formula  symmetry  case  method  remark  result  experiment
SnGe4C  P3m1  -  PW91  -  density of states within about 0.2 eV of the Fermi level 0.187 states/eV per atom  -
θ-aluminium oxide  -  (001) facet, 10.9 Å slab  GGA-PBEsol  -  electron affinity 3.85 eV  Al2O3 (phase not stated): electron affinity 1.92 eV
K3TaNb2O9  P4mm  neutral O vacancy (site 3 of 6), 30-atom cell  GGA-PBEsol  -  mean outward shift of the defect site's first shell of neighbours 0.079 Å; largest shift of a host atom 0.148 Å  -
HfTiGe2Si2  C2  (100) surface, 6.5 Å film  GGA-PBEsol  -  surface energy 1.81 J/m2  -
Al₄Sb₃As  P4̄3m, #215  -  PBE+D3(BJ)  doubtful: it includes the strain energy of another functional's geometry  energy of mixing from AlSb and AlAs in the F-43m structure 23.58 meV/atom  -
Cu2FeSnS4  Fmm2  Ge substituting for Sn, 1 in 4  GGA-PBE  -  net spin moment of the cell 0.001 μB; largest spin moment on one atom 3.104 μB  -
K₈SnSi₃O₁₂  Pm, #6  -  GGA-PBEsol  -  mean distance from Sn to its 5 nearest neighbours 2.000 Å; mean distance from Si to its 5 nearest neighbours 1.772 Å  -
GaAlAs2  Pmn21  -  GGA-PBEsol  -  lattice constant a 4.013 Å; lattice constant b 8.030 Å; lattice constant c 5.663 Å; density 4.487 g/cm³; mean distance to the nearest neighbour 2.453 Å; mean distance from As to its 4 nearest neighbours 2.456 Å  -
BeCdHgSe₃  P3m1, #156  (112̄0) facet, 8.1 Å slab  GLLB-SC  -  computed smallest direct gap 2.423 eV  -
MgSn5O6  Pmm2  sheet, 2 layers  PBE+D3(BJ)  -  hole mass (harmonic mean over directions) 1.080 m_e  -
A-lanthanum(III) oxide  -  (112̄0) facet, 5.9 Å slab  GGA-PBE  doubtful: it includes the strain energy of another functional's geometry  surface energy 1.01 J/m2  -
AlGaN₂  P4̄m2, #115  neutral Ga vacancy (V_Ga), supercell size: 32 atoms, reference: pure elements  PBEsol+D3  doubtful: it includes the strain energy of another functional's geometry  defect formation energy 7.27 eV  -
CrAu₄  I4/m, #87  -  DFT-LDA  -  net moment 0.73 μB/atom  -
cubic Laves phase SrPd2  Fd-3m  neutral Pd vacancy, 24-atom cell, Pd-rich  PET-OMat-S (machine-learned potential)  -  defect formation energy 1.65 eV  -
In₂PAs  P4̄m2, #115  neutral native As interstitial (Asᵢ), supercell of 32 atoms  GGA-PBE  -  net spin moment of the cell 0.926 μB; largest spin moment on one atom 0.159 μB  -
Bi₄Sb₄S₆TeSe₅  Pm, #6  -  r²SCAN+rVV10  -  hole mass (harmonic mean over directions) 0.488 m_e  -
perovskite magnesium metagermanate  -  -  PBEsol+D3(BJ)  doubtful  hole mass (harmonic mean over directions) 1.415 m_e  -
WMoSi₄  C2/m, #12  -  PET-OMAD-S (machine-learned potential)  -  lowest optical phonon at the zone centre (negative if imaginary) 156.2 cm⁻¹  -
GaScAl₂O₆  R3, #146  -  GGA-PBE  -  lattice constant a 5.032 Å; lattice constant c 13.50 Å  -
WMo  Cmmm, #65  (010) facet, 6.7 Å slab  WC  doubtful: it includes the strain energy of another functional's geometry  surface energy 3.46 J/m2  -
Si2CGe  P3m1  (11-20) surface, 3.5 Å film  GGA-PBE  -  surface energy 0.64 J/m2  -
In4N3Cl3  Cm  -  GGA-PBEsol  -  lattice constant a 14.39 Å; lattice constant b 3.782 Å; lattice constant c 7.814 Å; density 4.900 g/cm³; mean distance to the nearest neighbour 2.214 Å; β of the conventional cell 104.5 °  -
Ga2AlAs3  Imm2  (010) surface, 6.0 Å film  GGA-PBEsol  -  electron affinity 5.05 eV  -
ZrSnS₂Se₂  Pm, #6  neutral interstitial Li (Liᵢ), supercell of 24 atoms  GGA-PBE  -  computed gap between filled and empty levels 0.000 eV  -
HfSnSSe3  P3m1  Te substituting for S, 1 in 4  DFT-LDA  doubtful: it includes the strain energy of another functional's geometry  substitution energy 0.91 eV  -
Ta₆SnPb  Pm3̄, #200  neutral Pb vacancy (V_Pb), supercell size: 32 atoms, reference: pure elements  PET-OMat-S (machine-learned potential)  -  defect formation energy 2.61 eV  -
AlGaO3  R3c  -  r²SCAN+D4  -  computed widest gap near the Fermi level 4.886 eV; computed gap between filled and empty levels 4.886 eV  AlGaO3 (alloy, R-3c): band gap 6.45 eV (film, XPS energy-loss onset)
nickel trialuminide  C2/m, #12  -  GGA-PBEsol  -  density of states within about 0.2 eV of the Fermi level 0.465 states/eV per atom  -
TiVO₄  Cmmm, #65  (010) facet, 12.9 Å slab  DFT-LDA  -  surface energy 0.63 J/m2  -
MgAl₅  C2/m, #12  (010) facet, 5.8 Å slab  GGA-PBEsol  -  work function 4.08 eV  -
α-platinum(IV) oxide  P3̄m1, #164  two-dimensional structure, 1L nanosheet  vdW-DF-C09  -  ionization energy 7.23 eV  -
PtPdSe₄  P2₁/c, #14  -  DFT-LDA  -  computed smallest direct gap 0.477 eV  -